Calculated properties

w-boron nitride (P6_3mc), under biaxial strain of -1.6% in the (11-20) plane by PET-OMat-S (machine-learned potential) → strain energy 9.785 meV/atom, mean in-plane stress σ_∥ (positive = tensile) -17.02 GPa
rutile germanium(IV) oxide (P4_2/mnm), under biaxial strain of -3.6% in the (001) plane by PBEsol → calculated E_g^dir 1.987 eV; vs observed: unstrained GeO2 (rutile, P42/mnm): band gap = 4.68 eV
B1 lead monosulfide, under biaxial strain of +1.5% in the (001) plane by PBEsol → lowest optical-branch frequency at the BZ center (negative for an imaginary mode) 31.60 cm^-1
rutile iridium(IV) oxide by vdW-DF-C09 → atomic volume 10.6 Å3/atom; vs observed: volume = 10.68 Å³/atom (diffraction)
TlBiTeSe (C2/m) by rev-vdW-DF2 → atomic volume 33.1 Å3/atom
scandium aluminum nitride (ScAlN2) (P-4m2), under biaxial strain of +1% in the (001) plane by PBEsol on HSE06 bands + spin-orbit coupling → electron mobility μ_⊥ (perpendicular to the strained plane, T = 300 K) 252.4 cm²/(V s), hole mobility μ_h at room temperature (averaged over directions) 45.81 cm²/(V s), average hole mobility in the strained plane at room temperature 26.88 cm²/(V s), p-type carrier mobility at room temperature, perpendicular to the plane of applied strain 83.67 cm²/(V s)
intermetallic Rb3W (Fm-3m) by PW91 (remark: doubtful) → mean density of states in a window of roughly ±0.4 eV centred on E_F 3.044 states/eV per atom
intermetallic TiWCo6 (P-6m2) by EAM (force field) → atomic volume 12.4 Å3/atom
wurtzite ZnS (P63mc) by PET-OMAD-S (machine-learned potential) → atomic volume 19.2 Å3/atom; vs observed: volume = 19.81 Å³/atom (diffraction)
AlBAs2 (R3m), at p = 15 GPa by PBEsol → volumetric change -12.20 %
C15 YIr2 (Fd-3m) by PBE → mean density of states in a window of roughly ±0.2 eV centred on E_F 0.609 states/eV per atom
Al2PAs (R3m) by HSE06 → calculated E_g 2.05 eV